DFT results

orthoferrite YbFO (Pnma, orthorhombic) | HSEsol | energy of formation -2.7 eV per atom
C15 Ru2La | B3LYP | spin moment of La 0.07 μB | spin moment of Ru 0.94 μB
spinel V2FeO4 | vdW-DF3-opt2 | isotropic shear modulus 44.0 GPa | isotropic Young's modulus 122 GPa | isotropic Poisson's ratio 0.393 | elastic constant C11 236 GPa | elastic constant C12 168 GPa | elastic constant C13 168 GPa
β-UO3 (P21) | revPBE+D3 | energy of formation -2.8 eV per atom [lab value: formation enthalpy = -1220 kJ/mol (β)]
V3BiPb3O12 (Cc, monoclinic), geometry optimized with r2SCAN | r²SCAN0 | calculated band gap 4.7 eV
CdYCsSe3 (Cmcm, orthorhombic) | r²SCAN0 | lattice constant a 4.272 Å | lattice constant b 16.092 Å | lattice constant c 11.156 Å [lab value: a = 4.239, b = 15.819, c = 11.064 Å (153 K, diffraction, on the paper's own axes)]
GdN (Fm-3m) | optB88-vdW | net moment 3.5 μB per atom [lab value: saturation moment per atom = 3.5 μB]
lithium nickel phosphate (Pnma, orthorhombic) | rev-vdW-DF2 | volume 10 Å³ per atom [lab value: volume = 9.81 Å³/atom (diffraction)]
CdBiO2Cl (P21/m, monoclinic) | PBEsol | volume 19 Å³ per atom [lab value: volume = 18.65 Å³/atom (293 K, diffraction)]
1T-stannic sulfide | vdW-DF3-opt2 | elastic constant C33 30.1 GPa | elastic constant C44 11.1 GPa | elastic constant C66 45.0 GPa [lab value: C33 = 39 GPa (2H (also labelled 1T), trigonal berndtite, single crystal, 295 K, rho*v_L^2 from time-domain Brillouin scattering velocity)]
Tl3AsS4 (Pnma, orthorhombic) | SCAN | volume 28 Å³ per atom [lab value: volume = 27.39 Å³/atom (diffraction)]
chromic fluoride (R-3c, rhombohedral) | r²SCAN+D4 | lattice constant a 4.894 Å | lattice constant c 13.259 Å [lab value: a = 4.986, c = 13.214 Å (time-of-flight neutron powder diffraction)]